Relaxed structures from a DFT study of S on O's site in Y2O3 (Ia-3)

They can include metastable forms and reference structures, such as a clean host or a free molecule. Learned potentials proposed many of the starting structures, and made any amorphous part.

A periodic cell (O47SY32, charge +3, atomic moments summing to 0.8 μB), relaxed in r2SCAN with forces of up to 0.27 eV/Å left:
80
Lattice="0 0 -10.6087 0 10.6087 0 10.6087 0 0" pbc="T T T"
Y 7.91 2.279 -10.581
Y 2.694 3.006 -10.58
Y 5.294 5.307 -10.588
Y 7.937 7.618 -10.579
Y 2.665 8.284 -10.574
Y 5.303 10.598 -10.599
Y 10.599 10.553 -10.585
Y 0.002 5.356 -10.549
O 3.796 1.367 -9.562
O 6.802 3.922 -9.567
O 9.125 9.209 -9.58
O 1.497 6.693 -9.548
O 9.576 1.479 -9.253
O 1.036 3.8 -9.214
O 6.343 6.786 -9.216
O 4.251 9.12 -9.208
O 6.671 1.027 -9.137
O 3.924 4.259 -9.107
O 9.227 6.336 -9.078
O 1.366 9.591 -9.061
Y 5.323 2.648 -8.35
Y 10.601 7.944 -8.322
Y 2.341 5.34 -7.984
Y 7.61 5.291 -7.952
Y 8.228 10.549 -8.006
Y 3.014 10.582 -7.947
Y 10.578 2.629 -7.623
Y 5.29 7.933 -7.607
O 3.925 6.333 -6.751
O 6.652 9.531 -6.771
O 4.357 1.458 -6.732
O 6.3 3.795 -6.683
O 9.224 4.21 -6.725
O 1.052 6.836 -6.678
O 9.483 9.001 -6.713
O 1.415 1.075 -6.602
O 9.028 1.282 -6.446
O 1.516 3.968 -6.385
O 6.803 6.66 -6.353
O 3.793 9.221 -6.338
Y 2.944 2.451 -5.462
Y 10.498 10.386 -5.452
Y 7.829 2.892 -5.408
Y 0.02 5.432 -5.392
Y 5.352 5.349 -5.267
Y 2.676 7.626 -5.279
Y 7.893 8.244 -5.279
Y 5.29 10.548 -5.287
S 0.331 2.339 -4.512
O 6.744 1.339 -4.253
O 3.893 3.975 -4.246
O 9.102 6.591 -4.232
O 1.468 9.314 -4.242
O 9.841 3.472 -4.006
O 3.789 1.114 -3.853
O 4.261 6.812 -3.9
O 6.331 9.092 -3.902
O 6.812 4.194 -3.82
O 1.361 6.35 -3.819
O 9.221 9.524 -3.835
Y 5.317 2.651 -2.968
Y 10.603 7.945 -2.959
Y 2.997 5.319 -2.629
Y 8.235 5.367 -2.571
Y 2.387 10.518 -2.586
Y 7.608 10.584 -2.64
Y 5.305 7.946 -2.281
Y 10.588 2.696 -1.902
O 9.223 1.025 -1.455
O 6.675 6.338 -1.487
O 3.931 9.555 -1.488
O 6.336 1.47 -1.379
O 4.266 3.818 -1.373
O 1.384 4.304 -1.413
O 1.07 9.085 -1.354
O 9.549 6.809 -1.348
O 1.514 1.362 -1.109
O 9.083 3.957 -1.019
O 3.809 6.684 -1.02
O 6.791 9.222 -1.026
